Computed values

## LiMoO2 (lithium molybdenum oxide) (#216)
the RPA on the volume (on PBEsol's orbitals) results
volume by the RPA: 9.11 Å³ per atom

## Na2BeB2O5 (#15)
the RPA on the volume (on PBEsol's orbitals) results
volume by the RPA: 10.34 Å³ per atom
experiment: volume = 10.51 Å³/atom (293 K, diffraction)

## BaSrAt4 (Pm)
the RPA on the volume (on PBEsol's orbitals) results
volume by the RPA: 47.55 Å³ per atom

## Mg4CdS5 (magnesium cadmium sulfide) (#166)
the RPA on the volume (on PBEsol's orbitals) results
volume by the RPA: 17.91 Å³ per atom

## BeZrN2 (Pnma)
the RPA on the volume (on PBEsol's orbitals) results
volume by the RPA: 10.46 Å³ per atom

## Fr2CdSnPo4 (#5)
the RPA on the volume (on PBEsol's orbitals) results
volume by the RPA: 45.36 Å³ per atom

## HgAl2S4 (Fd-3m)
the RPA on the volume (on PBEsol's orbitals) results
volume by the RPA: 19.54 Å³ per atom
experiment: HgAl2S4 (I-4): volume = 22.07 Å³/atom (diffraction)

## RbTl2IBr2 (P-3m1)
the RPA on the volume (on PBEsol's orbitals) results
volume by the RPA: 39.91 Å³ per atom

## NaB2AsO6 (#148)
the RPA on the volume (on PBEsol's orbitals) results
volume by the RPA: 9.75 Å³ per atom

## Ba3TeS2 (P-3m1)
the RPA on the volume (on PBEsol's orbitals) results
volume by the RPA: 35.68 Å³ per atom

## Li8SnO6 (lithium tin oxide) (#148)
the RPA on the volume (on PBEsol's orbitals) results
volume by the RPA: 8.75 Å³ per atom
experiment: volume = 8.77 Å³/atom (diffraction)

## Rb4OIBr (#107)
the RPA on the volume (on PBEsol's orbitals) results
volume by the RPA: 37.61 Å³ per atom

## Cs4KBr5 (cesium potassium bromide) (#166)
the RPA on the volume (on PBEsol's orbitals) results
volume by the RPA: 44.60 Å³ per atom

## Cs2TeAt6 (Fm-3m)
the RPA on the volume (on PBEsol's orbitals) results
volume by the RPA: 47.00 Å³ per atom

## KIn5S8 (C2/m)
the RPA on the volume (on PBEsol's orbitals) results
volume by the RPA: 23.39 Å³ per atom

## NaBeAs (sodium beryllium arsenide) (#194)
the RPA on the volume (on PBEsol's orbitals) results
volume by the RPA: 18.74 Å³ per atom
experiment: volume = 18.85 Å³/atom (diffraction)